Benchmark for GdRh5 (P6/mmm)

Lattice constant a. Calculations give 5.165 Å with DFT-PBEsol. Measurements give 5.168 Å (CaZn5 type, low-temperature form, X-ray diffraction).

Volume. Calculations give 17.11 Å³/atom with DFT-PBE, 16.43 Å³/atom with DFT-PBEsol, 17.32 Å³/atom with SevenNet-l3i5 (machine-learned potential) and 16.73 Å³/atom with DFT-r2SCAN. In the lab it is 16.60 Å³/atom (diffraction).

Lattice constant c. Calculations give 4.266 Å with DFT-PBEsol. In the lab it is 4.306 Å (CaZn5 type, low-temperature form, X-ray diffraction).